Calculated properties

formula; symmetry; observed; theory; result
tetragonal HfGe₂N₄; P4₁22; -; HSE06; "calculated E_g^dir 1.69 eV; calculated band gap with SOC 1.65 eV; mass density 8.19 g/cm3; decomposition energy ΔE_d (compound minus competing phases) 224 meV/atom"
monoclinic NaAlSi₇P₂; P2₁/m; -; HSE06; "calculated E_g^dir 0.91 eV; mass density 2.29 g/cm3; decomposition energy ΔE_d (compound minus competing phases) 27 meV/atom"
monoclinic GaAlTe₅; Cm; -; HSE06; "calculated E_g^dir 1.49 eV; calculated band gap with SOC 1.03 eV"
rhombohedral Sr₄IrO₆; R3̄c; -; HSE06; calculated E_g^dir 1.44 eV
triclinic ReB₂S₄; P1̄; -; HSE06; calculated E_g^dir 1.98 eV
hexagonal NaTaO₂; P6̄m2; -; r²SCAN; calculated E_g^dir 1.70 eV
Ir4Si5; P-4c2; -; r²SCAN; calculated E_g^dir 0.48 eV
rhombohedral SnP₂O₆; R3̄; -; r²SCAN; calculated E_g^dir 4.39 eV
trigonal GaAl₄N₅; P3m1; -; r²SCAN; calculated E_g^dir 2.61 eV
12H-Al₅SiO₂N₅; P6₃mc; -; HSE06; calculated E_g^dir 3.60 eV
tetragonal LuSc₅Au₆Sb₈; I4̄; -; HSE06; calculated E_g^dir 1.08 eV
Co2AuO4H; R-3m; -; r2SCAN+U; calculated E_g^dir 1.72 eV
orthorhombic KCdCl₃; Pnma; -; HSE06; calculated E_g^dir 5.23 eV
Ge2SeS; Pmc21; Ge2SeS (alloy, Pnma): smallest direct gap = 1.38 eV (polarised absorption and photoreflectance); r²SCAN; calculated E_g^dir 1.32 eV
trigonal GaAl₃P₄; P3m1; -; HSE06; "calculated E_g^dir 2.77 eV; calculated band gap with SOC 2.41 eV"
alpha-TiNBr; Pmmn; -; HSE06; calculated E_g^dir 1.60 eV
tetragonal Cu₂BeSiSe₄; I4̄2m; -; HSE06; calculated E_g^dir 1.75 eV
tetragonal MgBeSi₂As₄; I4̄; -; r²SCAN; calculated E_g^dir 1.47 eV
monoclinic Cu₃Pa₇O₁₉; C2; -; r2SCAN+U; calculated E_g^dir 2.21 eV
LaThSbSiO4; Pbcm; -; r²SCAN; "calculated E_g^dir 1.00 eV; calculated band gap with SOC 0.85 eV"
orthorhombic In₂Si₂O₅; Pbcn; -; HSE06; "calculated E_g^dir 0.84 eV; mass density 3.84 g/cm3; decomposition energy ΔE_d (compound minus competing phases) 59 meV/atom"
HgBe4Te5; I-4m2; -; HSE06; calculated E_g^dir 2.23 eV
trigonal Mg₃Sb₂; P3̄m1; -; HSE06; calculated E_g^dir 1.77 eV
monoclinic NbSbO₅; C2/m; -; HSE06; "calculated E_g^dir 4.30 eV; calculated band gap with SOC 4.13 eV; mass density 5.14 g/cm3; decomposition energy ΔE_d (compound minus competing phases) 10 meV/atom"